When K2CdMnF6 (P4/mmm) is calculated with PBE+U, the atomic volume is 16.7 A^3/atom.
We ran PBE on Al<sub>6</sub>As<sub>5</sub>Sb (P3m1) ((0001) in-plane biaxial strain of +1%) and found that its m<sub>h</sub>* (harmonic average over directions) is 0.273 m_0, its strain energy per atom is 2.101 meV/atom and its mean biaxial stress (tension positive) is 1.372 GPa.
When NaBeAs (P63/mmc) (started as P63/mmc) is calculated with PBE, the lattice parameter along the a axis is 3.835 Å, the lattice parameter c is 9.017 Å, the theoretical density is 3.093 g/cm^3, the average nearest-neighbor distance is 2.529 Å and the shortest Be nearest-neighbor distance is 2.214 Å. When NaBeAs (P63/mmc) is measured, a = 3.82, c = 8.948 Å (single crystal, powder and single-crystal diffraction) and the density is 3.16 g/cm³ (Ni2In type, directly measured density).
We ran GW (G0W0 from PBE) on ZnHg<sub>2</sub>Te<sub>3</sub> (C2) (+2% biaxial strain parallel to (001), zero out-of-plane strain) and found that its calculated E<sub>g</sub>^dir is 1.386 eV.